Calculated properties

## ordered In0.5Ga0.5Se (R3m, no. 160), 2D sheet, number of layers: 2
PBEsol+D3(BJ) results
remark: doubtful
electron affinity (EA): 4.42 eV

## RbBr, (001) film, about 10 Å thick, with Cs for the outermost Rb
PBE results
electron affinity (EA): 1.15 eV

## Cd4As2S (P3m1, no. 156), (11-20) face, 4.4-Å-thick slab
PBEsol results
electron affinity (EA): 3.51 eV

## InGaS2 (P-3m1), sheet, 2 layers
HSE06@PBE results
remark: doubtful
electron affinity (EA): 4.54 eV

## GaAl2AsSb2 (Imm2, no. 44), (010) face, 19.1-Å-thick slab
PBEsol results
electron affinity (EA): 4.33 eV

## Ge3SSeTe (P3m1, no. 156), (11-20) face, 4.0-Å-thick slab
PBE0@PBE results
electron affinity (EA): 3.31 eV

## ordered Cd0.5Hg0.5Se0.5Te0.5 (P3m1, no. 156), (11-20) face, 4.5-Å-thick slab
LDA results
electron affinity (EA): 4.01 eV

## SiO2, (0001)-cut slab, approximately 7 Å thick
rSCAN results
electron affinity (EA): 4.74 eV

## BiSbS3 (R3m, no. 160), 2D sheet, number of layers: 3
LDA results
remark: doubtful
electron affinity (EA): 5.54 eV

## Al3P2As (Pmn21, no. 31), (100) face, 9.9-Å-thick slab
PBE results
electron affinity (EA): 4.61 eV

## Si3N4, (0001)-cut slab, approximately 7 Å thick
r2SCAN results
electron affinity (EA): 3.64 eV

## CsO (Immm), (010) surface, 12.7 Å film
HSE06@PBE results
electron affinity (EA): 0.98 eV

## ordered Ga0.4Al0.6As (Imm2, no. 44), (100) face, 8.1-Å-thick slab
TPSS results
remark: doubtful: the k-points may have missed a band edge, or a crossing of bands
electron affinity (EA): 4.02 eV

## 2H-WS2 (P63/mmc), sheet, 3 layers
LAK results
electron affinity (EA): 3.99 eV
measured: WS2 (R3m): electron affinity 3.62 eV (film, 1 layer, inverse photoemission with UPS)

## Sb2Te3, sheet
r²SCAN+rVV10 results
electron affinity (EA): 4.32 eV

## TiGeO4 (Cmmm, no. 65), (010) face, 6.4-Å-thick slab
PBEsol results
electron affinity (EA): 6.06 eV

## ferroelectric LiTaO3, (11-20) face, 5.1-Å-thick slab
PW91 results
electron affinity (EA): 2.55 eV

## HfSSe (P2/m, no. 10), 2D sheet, number of layers: 3
LDA results
electron affinity (EA): 5.50 eV

## In2GaP3 (Imm2, no. 44), (010) face, 6.1-Å-thick slab
HSE06@PBE results
electron affinity (EA): 4.23 eV

## KSr2AsI2 (P-6m2, no. 187), (11-20) face, 9.0-Å-thick slab
RPBE+D3 results
electron affinity (EA): 2.25 eV

## ilmenite-type MgGeO3 (R-3), (0001) surface, 9.2 Å film
PBEsol results
electron affinity (EA): 2.01 eV

## rock-salt AlN, (110) face, 4.3-Å-thick slab
r2SCAN results
electron affinity (EA): 4.39 eV
measured: AlN (wurtzite, P63mc): electron affinity 1.9 eV (298 K)

## SnGeH, 2D sheet, chlorine replacing the outermost hydrogen
PBEsol results
remark: doubtful: the k-points may have missed a band edge, or a crossing of bands
electron affinity (EA): 6.20 eV

## ordered CrSiTe0.5S2.5, 2D sheet
WC results
remark: not the ground state; doubtful
electron affinity (EA): 4.55 eV